First-principles data

compound, symmetry, theory, result, experimental value
ULaRb2Te4, No. 10, r2SCAN+rVV10 shifted to the HSE06 gap, long-wavelength refractive index 2.43; ε_inf 5.91; n(589 nm) 2.33; Δn (long-wavelength limit) 0.238; birefringence value (Δn) at λ = 589 nm 0.039; absorption threshold for vertical transitions at α = 1 μm⁻¹ 1.29 eV, -
Fr2AgF8, I4/mmm, r2SCAN shifted to the HSE06 gap, long-wavelength refractive index 1.79; ε_inf 3.22; n(589 nm) 2.02; Δn (long-wavelength limit) 0.365; birefringence value (Δn) at λ = 589 nm 0.823; absorption threshold for vertical transitions at α = 1 μm⁻¹ 2.45 eV, -
La3Au4Zn4, Immm, r2SCAN meta-GGA, ωp 3.48 eV; r.m.s. Fermi speed 3.89 ×10⁵ m/s; resistivity–mean free path product (ρλ) 16.6 ×10⁻¹⁶ Ω m²; minimum plasma energy ħω_p 2.98 eV; plasma frequency along the direction where it is highest 4.01 eV; best-axis ρλ 13.1 ×10⁻¹⁶ Ω m², -
InPt4Pd3, No. 12, r2SCAN meta-GGA, Pd 4d electron count per atom (filled states) 9.3; mean energy of the filled palladium 4d states measured from the Fermi level -2.70 eV; Pt 5d electron count per atom (filled states) 9.0; mean energy of the filled platinum 5d states measured from the Fermi level -2.97 eV; In 5s electron count per atom (filled states) 1.1; mean energy of the filled indium 5s states measured from the Fermi level -6.92 eV, -
NpAgLiCl6, No. 163, r2SCAN+rVV10 shifted to the HSE06 gap, absorption threshold for vertical transitions at α = 1 μm⁻¹ 3.09 eV; calculated energy difference ΔE (absorption onset minus band gap) 0.02 eV; absorption threshold for vertical transitions at α = 10 μm⁻¹ 3.61 eV; α_direct at λ = 589 nm 0.00 per μm; ideal solar conversion efficiency of a 0.5 micron thick PV cell without phonon-assisted absorption 3.5 %, -
PtF5, No. 15, r2SCAN+rVV10, V/N 12.5 A^3/atom, "PtF5 (P21/c): volume 14.00 Å³/atom (293 K, diffraction)"
Cd2K2O3, No. 14, r2SCAN meta-GGA, bandgap pressure coefficient αP 19.9 meV/GPa; calculated V(dE_g/dV) -1.08 eV; calculated hydrostatic deformation potential of the lowest direct gap (dE/d ln V) -1.08 eV; bulk modulus 54.0 GPa, -
BiCa3Br3, No. 221, r2SCAN+rVV10, energy offset between the first and second valence bands 0.00 eV, -